Simulation summary

| Crystal | Space group | System | Functional | Remark | Result | experiment |
|---|---|---|---|---|---|---|
| ScLa2 | I4/mmm | - | DFT-LDA | - | computed bandgap 0.0 eV | - |
| Ba3Ti2O7 | Fmm2, #42 | 2.5 GPa | r²SCAN | - | computed lowest direct band-gap energy E_dir 2.747 eV | - |
| Co5Ni | P4/mmm, #123 | - | PET-OMat-S (machine-learned potential) | - | E_f 0.0 eV atom⁻¹ | - |
| TaWMo2P4 | Fmm2, #42 | - | GGA-PBEsol | - | bulk modulus K 236 GPa | - |
| BaHOI | P63mc, #186 | - | optB88-vdW | without LO-TO splitting | highest optical phonon frequency at Γ 3455 cm^-1 | - |
| Pt4Al3GaGe4 | P-43m | - | GGA-PBEsol | - | E_f -0.6 eV atom⁻¹ | - |
| LaNi2Si | R-3m | - | r²SCAN | - | cell parameter a 3.984 Å; cell length c 15.15 Å; density ρ 6.801 g/cm3; mean NN distance 2.510 Å | a = 4.026, c = 15.066 Å (SrCu2Ga type, rhombohedral, single crystal, 300 K, hexagonal setting, single-crystal XRD) |
| MgZnO2 | P-4m2 | +1% biaxial strain in the (001) plane | GGA-PBEsol | - | lowest optical-branch frequency at the BZ center (negative for an imaginary mode) 114.7 cm^-1; mean κ_lat (T = 300 K) 29.78 W m-1 K-1; κ_ph(300 K) perpendicular to the c axis 34.00 W m-1 K-1; lattice contribution to the c-axis thermal conductivity at 300 K 21.35 W m-1 K-1; κ_l,avg (300 K, no isotope scattering) 31.77 W m-1 K-1 | - |
| germanium(IV) sulfide (GeS2) | P3121, #152 | -1.5% equibiaxial strain in (0001) | optB88-vdW | without LO-TO splitting | highest optical phonon frequency at Γ 375 cm^-1 | - |
| Nb5MoC3N3 | P3m1, #156 | - | r²SCAN | - | V/N 11 Å³ per atom | - |
| La2C2P4ClF | Pm | - | GGA-PBEsol | - | Voigt–Reuss–Hill shear modulus 12.53 GPa; modulus of elasticity (Hill average) 33.72 GPa; Hill-averaged Poisson ratio 0.346; aggregate compressional wave velocity V_P 3.723 km s⁻¹; shear sound speed (polycrystalline) 1.808 km s⁻¹; elastic Debye temperature θ_D 219.9 K | - |
| MnMoAl | P4/nmm | - | MACE-MPA-0 (machine-learned potential) | - | lowest optical-branch frequency at the BZ center (negative for an imaginary mode) 117.4 cm^-1 | - |
| Ba2LaRuO6 | R-3, #148 | uniaxial [11-20] strain of -2% | PBEsol+DMFT | not the ground state | computed bandgap 1.2 eV | - |
| SrPdBr6 | R-3, #148 | - | GGA-PBEsol | - | elastic stiffness c33 41.31 GPa; elastic stiffness c44 10.45 GPa; Hill-averaged Poisson ratio 0.366; aggregate compressional wave velocity V_P 2.781 km s⁻¹; shear sound speed (polycrystalline) 1.278 km s⁻¹; elastic Debye temperature θ_D 139.2 K | - |
| Ag2ZrCl6 | R-3, #148 | -1% equibiaxial strain in (0001) | r2SCAN+rVV10 | - | computed lowest direct band-gap energy E_dir 2.991 eV | - |
| platinum digermanide (PtGe2) | Fm-3m, #225 | - | HSE | - | elastic stiffness c44 15.32 GPa; Hill-averaged Poisson ratio 0.438; aggregate compressional wave velocity V_P 3.842 km s⁻¹; shear sound speed (polycrystalline) 1.275 km s⁻¹; elastic Debye temperature θ_D 164.8 K | - |